Simulation summary

| compound | space group | case | measured | theory | remark | average volume per atom [Å^3/atom] |
|---|---|---|---|---|---|---|
| MgCdSn2O6 | R3 | at 2.5 GPa | - | PBEsol | - | 11.9 |
| monoclinic lead chromate | - | - | volume = 14.67 Å³/atom (diffraction) | PBE+U | - | 15.5 |
| Mo3ReS8 | Imm2 | +0.75% uniaxial deformation along [100] | - | GFN1-xTB (tight binding) | doubtful: it relaxed to a cell whose proportions differ from the given one's by over 8% | 17.8 |
| WVO4 | Cmmm | - | - | CHGNet 0.3.0 (machine-learned potential) | doubtful: it relaxed to a cell whose proportions differ from the given one's by over 8% | 11.5 |
| Hf4WC5 | R-3m | +0.8% uniaxial deformation along [0001] | - | PBEsol | - | 11.8 |
| La2NiCdSb4 | P-4m2 | - | - | r²SCAN | - | 26.2 |
| PtCoGeSi | Pm | - | - | PBEsol | - | 13.7 |
| lanthanum yttrium oxide (LaYO3) | P3m1 | biaxially strained by +3% in the (0001) plane | - | PBE | - | 15.6 |
| MgAg6 | I4/mmm | +1% uniaxial strain along [100] | - | EAM (force field) | - | 17.9 |
| CdInGaSe4 | P222 | - | - | LDA | - | 25.8 |
| WTi3CN3 | P3m1 | - | - | PBE | - | 10.2 |
| GaAs | P63/mmc | - | GaAs (F-43m): volume = 22.59 Å³/atom (diffraction) | MACE-MPA-0 (machine-learned potential) | - | 19.5 |
| rock-salt KCl | Fm-3m | -2.4% biaxial strain in the (001) plane | unstrained KCl (Fm-3m): volume = 31.08 Å³/atom (298 K, diffraction) | PBEsol | - | 29.4 |
| rock-salt HfC | Fm-3m | - | - | r²SCAN | - | 12.4 |
| Co2Pd | Immm | biaxially strained by -1.5% in the (001) plane | - | SevenNet-0 (machine-learned potential) | doubtful: it relaxed to a cell whose proportions differ from the given one's by over 8% | 12.7 |
| TaW2MoS8 | P-6m2 | - | - | PBE+D3(BJ) | - | 17.7 |
| Nb2CuAl | Pmmm | biaxially strained by +1% in the (001) plane | - | r²SCAN | - | 15.9 |
| SbAsF6 | Pm | - | - | PBE+D3(BJ) | doubtful | 16.7 |
| Co4FePt3 | I4/mmm | biaxially strained by +1% in the (001) plane | - | PET-OMat-S (machine-learned potential) | - | 13.1 |
| rutile TiO2 | P42/mnm | +1.5% uniaxial strain along [110] | unstrained TiO2 (P42/mnm): volume = 10.40 Å³/atom (diffraction) | Buckingham (force field) | - | 10.2 |
| Ga3AlN3Sb | P3m1 | - | - | PBE | - | 15.8 |
| ZrSiO | P4/nmm | - | - | PBEsol | - | 13.0 |
| K4PbCS | R3m | - | - | PBE+D3(BJ) | - | 34.9 |
| SrCr2BiO6 | R3 | - | - | PBE+U | - | 12.3 |